Simulation summary

Calculations on ScAl2BN4 (R3m, no. 160) with rev-vdW-DF2 yield a conduction-band effective mass of 2.98 m_e.

Calculations on 1T-SiTe2 (+3% [11-20] uniaxial strain) with r²SCAN+rVV10 yield an electronic density of states near the Fermi level (within about 0.2 eV) of 0.380 states/eV per atom and a mean magnitude of the group velocity on the Fermi surface of 5.109 10⁵ m/s.

Calculations on MgZn3STe3 (Amm2, no. 38) (-1% [100] uniaxial strain) with GW (G0W0 from PBE) yield a computed smallest valence-to-conduction band gap at the same k-point of 1.326 eV.

With GAM, we obtain for Al4NP2As (Pm) (on the lattice of Ga4NP2As) (remark: doubtful: so small a gap may close between the k-points) a computed energy gap of 0.08 eV.

Calculations on antifluorite Mg2Ge (Fm-3m, no. 225) ((111) biaxial strain, ε = +1%) with vdW-DF2 yield a computed energy gap of 0.26 eV. In experiments on unstrained Mg2Ge (Fm-3m), the band gap is 0.57 eV (optical indirect gap).

Calculations on YFeO3 (Imma, no. 74) with BEEF-vdW yield a net magnetization of 0.75 μB per atom.

With BEEF-vdW, we obtain for MnRhCl6 (C2, no. 5) (moments aligned in the same direction) a V/N of 24.8 A^3/atom.

Calculations on Mg4RuCu3 (P4/mmm, no. 123) with PBEsol (remark: without LO-TO splitting) yield a maximum zone-center phonon frequency (no LO-TO splitting) of 314 1/cm.

Calculations on Ta2Ru (P-3m1, no. 164) with revTPSS yield a computed energy gap of 0.00 eV.

With PBE0, we obtain for MgZn3Cd2S2Se4 (Cm) a computed smallest valence-to-conduction band gap at the same k-point of 2.792 eV.

With HSE06, we obtain for Co7Ni2 (P-31m, no. 162) an E_f of -0.17 eV atom⁻¹.

With HSE06, we obtain for LiMnPO5 (P-1) a computed energy gap of 2.60 eV.